How well do first-principles methods describe C22H12S4 (P-1)?

Volume
- experiment: 10.92 Å³/atom (93 K, diffraction)
- calculated, PET-OMat-S+D3(BJ) (machine-learned potential): 10.77 Å³/atom
- calculated, HSE06+D3: 11.22 Å³/atom
- calculated, r2SCAN+rVV10: 10.7 Å³/atom
- calculated, vdW-DF2: 11.49 Å³/atom
- calculated, r2SCAN+D3(BJ): 10.75 Å³/atom